First-principles data

With PET-OMat-S (machine-learned potential), we obtain for RbMnTe2 (I-4m2) (+1.5% biaxial strain in the (001) plane) a total energy per atom referenced to zero strain of 0.916 meV/atom and an average in-plane stress (tensile positive) of 0.261 GPa.

With HSEsol, we obtain for ScPb2BiO6 (Fm-3m) (on the lattice of ScPb2TaO6) a computed band gap E_g of 3.7 eV.

Calculations on PbGe2SiO8 (Imm2) (at 4 GPa) with PET-OMat-S (machine-learned potential) yield a V/N of 10 Å³/atom.

Calculations on wurtzite GaN (#186) (under 1.5 GPa pressure) with rVV10 yield a computed direct band gap of 1.588 eV. As measured, GaN (hexagonal, P63mc) at ambient pressure has a band gap of 3.5 eV (0 K).

Calculations on hexagonal WVN2 (#194) with PW91 yield an average DOS within approximately ±0.2 eV of the Fermi level of 0.272 states/eV per atom.

With AM05+U, we obtain for trigonal Cu2ScGaO4 (#164) a Debye temperature (elastic) of 438.0 K.

With r²SCAN, we obtain for Pb4HfZrSn2O12 (Amm2) (+1% biaxial strain in the (100) plane) (remark: doubtful: it includes the strain energy of another functional's geometry) a total energy per atom referenced to zero strain of 1.388 meV/atom.

With SevenNet-l3i5 (machine-learned potential), we obtain for YScGaN3 (P3m1) (-2.4% biaxial strain in the (0001) plane) a V/N of 12 Å³/atom.

Calculations on orthorhombic Na2LiS3 (#38) ((001) biaxial strain, ε = +1%) with r²SCAN yield an average electron effective mass of 0.36 m_e.

Calculations on orthorhombic ordered W0.75Mo0.25O3 (#25) with GGA-PBEsol yield a heat of formation of -2.1 eV per atom.

Calculations on monoclinic Ba3HfTi2O9 (#8) with MACE-MPA-0 (machine-learned potential) yield an incompressibility of 104 GPa.

Calculations on cubic SrTiO3 (#221) ((001) biaxial strain, ε = -1%) with rigid-ion Morse (force field) yield a total energy per atom referenced to zero strain of 1.999 meV/atom and an average in-plane stress (tensile positive) of -2.696 GPa.

Calculations on TaVO4 (Cmmm) (at 5 GPa) with GGA-PBE (remark: doubtful) yield an average DOS within approximately ±0.2 eV of the Fermi level of 0.495 states/eV per atom.

Calculations on hexagonal YPbAsI2 (#187) with r²SCAN+rVV10 yield a V/N of 45 Å³/atom.

Calculations on trigonal AuGa2 (#164) with GGA-PBE yield a heat of formation of -0.1 eV per atom.

With GGA-PBE, we obtain for tetragonal Pb2HfNbO6 (#123) (-3% uniaxial strain parallel to [100]) a V/N of 14 Å³/atom.

With PET-MAD-S 1.6 (machine-learned potential), we obtain for a sheet of GeSSe an average in-plane Young's modulus of the sheet of 56.66 N/m.

With LDA, we obtain for WC-type WN a V/N of 10 Å³/atom. Measurements on it find a volume of 10.23 Å³/atom (diffraction).

Calculations on trigonal ordered SnHfS3.5Se0.5 (#156) with PBE+D3(BJ) yield a heat of formation of -1.1 eV per atom.

Calculations on trigonal PbGe5C2 (#156) with r²SCAN (remark: doubtful: it includes the strain energy of another functional's geometry) yield a heat of formation of 1.2 eV per atom.

With TPSS, we obtain for orthorhombic ordered NbAs0.5P0.5 (#44) ((001) biaxial strain, ε = -1%) (remark: doubtful) an average DOS within approximately ±0.2 eV of the Fermi level of 0.183 states/eV per atom.

With GGA-PBE, we obtain for orthorhombic Ba3Ti2SnO9 (#65) ([010], [100] shear strain component = +2.25%) (remark: doubtful) an average electron effective mass of 1.53 m_e.

Calculations on trigonal ordered MoSSe0.5Te0.5 (#156) ((0001) biaxial strain, ε = -1%) with LDA yield a total energy per atom referenced to zero strain of 3.077 meV/atom and an average in-plane stress (tensile positive) of -2.525 GPa.

With revPBE, we obtain for trigonal Ni2GaAl2 (#156) an average DOS within approximately ±0.2 eV of the Fermi level of 0.269 states/eV per atom.